Formula	Space group	System	Theory	Remark	Result	lab value
AlK2H5	P4/mmm	-	PBEsol	-	bulk modulus B 22 GPa	-
InZn2Gd2	P4/mbm	same cell size and shape as Gd2Cu2In	PBEsol	-	mean distance to the closest neighbouring atom 2.752 Å; d_avg (Zn site to first-shell neighbours) 2.547 Å	-
CuScF6	R-3m	-	SevenNet-0 (machine-learned potential)	without LO-TO splitting	highest phonon wavenumber at q = 0 (without LO–TO splitting) 552 cm^-1	-
TlSrO6I	P312	-	SOGGA11	-	atomic volume 16.7 Å^3/atom	-
PtZr3S4Te4	P2/m	-	v2-sregTM	-	near-Fermi-level density of states (DOS, window half-width ≈ 0.4 eV) 0.309 states/eV per atom	-
Sn2TaS2Se4	C2/m	-	r²SCAN+D3(BJ)	-	cell length a 13.84 Å; b 3.643 Å; unit-cell parameter c 8.940 Å; density ρ 6.044 g/cc; mean distance to the closest neighbouring atom 2.579 Å; conventional unit cell angle β 103.3 degrees	-
Sn2GePb	P-6m2	-0.8% isotropic strain within the (10-10) plane	r2SCAN	-	atomic volume 33.2 Å^3/atom	-
NiLaSi	I4_1md	-	HSE06	-	near-Fermi-level density of states (DOS, window half-width ≈ 0.2 eV) 0.530 states/eV per atom	-
Co2PdFe9	P4/mmm	-	r2SCAN	-	near-Fermi-level density of states (DOS, window half-width ≈ 0.4 eV) 0.508 states/eV per atom; spin polarization around the Fermi energy -49.45 %; maximum local spin moment 2.956 Bohr magnetons	-
GeO2	C2/m	-	HSE06	-	density ρ 2.650 g/cc; mean distance to the closest neighbouring atom 1.728 Å; cell length a 11.12 Å; b 15.62 Å; unit-cell parameter c 9.383 Å; conventional unit cell angle β 105.3 degrees	GeO2 (argutite, P42/mnm): density 6.28 g/cm³ (from X-ray cell)
Rh2CoSe2O2	Imma	-	r2SCAN	-	near-Fermi-level density of states (DOS, window half-width ≈ 0.4 eV) 0.440 states/eV per atom	-
C5H5Br5	P2_1/c	-	PET-OMAD-S+D3(BJ) (machine-learned potential)	-	atomic volume 14.9 Å^3/atom	volume 16.50 Å³/atom (150 K, diffraction)
AgCo3Ru	R3m	at a pressure of 4 GPa	LDA	-	net magnetization 0.93 Bohr magnetons per atom	-
Al3CrHg2O8	R-3m	-	M06-SX	-	calculated E_g 3.32 eV	-
SnAuSb	P3m1	-	r2SCAN	-	density ρ 9.682 g/cc; mean distance to the closest neighbouring atom 2.784 Å; cell length a 4.131 Å; unit-cell parameter c 5.076 Å; smallest separation between any gold atom and another atom 2.775 Å	-
AuFe4Ti5	P4/mmm	-	SevenNet-0 (machine-learned potential)	-	G_Hill 26.91 GPa; modulus of elasticity (Hill average) 76.18 GPa; elastic stiffness constant C11 214.1 GPa; elastic stiffness constant C12 125.9 GPa; elastic stiffness constant C13 121.9 GPa; elastic stiffness constant C33 187.2 GPa	-
InWTiC	P6_3mc	-	HSE06	-	calculated E_g 0.00 eV	-
PbSbSe2I	C2/m	-	HSE06	-	calculated E_g 1.34 eV	-
MoCs2I3Br3	P-3m1	-2% isotropic strain within the (0001) plane	r2SCAN	-	calculated E_g 0.00 eV	-
Fe3N2	R-3c	spin-parallel state	LDA	-	net magnetization 0.14 Bohr magnetons per atom	-
HgCdTl4Si2S8	P-42m	-	PET-OMat-S (machine-learned potential)	-	formation energy per atom -0.52 eV per atom	-
Ga2Ni12MoTa	I4/mmm	-	WC	-	near-Fermi-level density of states (DOS, window half-width ≈ 0.4 eV) 0.593 states/eV per atom	-
NbInP2O8	C2/m	at a pressure of 3 GPa	HSE06+BSE	-	median energy of optical transitions 5.971 eV	-
Cu3PtMg4	P4/mmm	-	r2SCAN	-	formation energy per atom -0.29 eV per atom	-